DFT results

With rev-vdW-DF2, we obtain for a two-dimensional structure of ordered GeS0.5Se0.5 (Pmc2_1) (3 layers) (remark: doubtful) an IP of 4.62 eV. In the lab, GeS0.5Se0.5 (alloy, Pnma) shows an ionisation energy of 5.6 eV (XPS).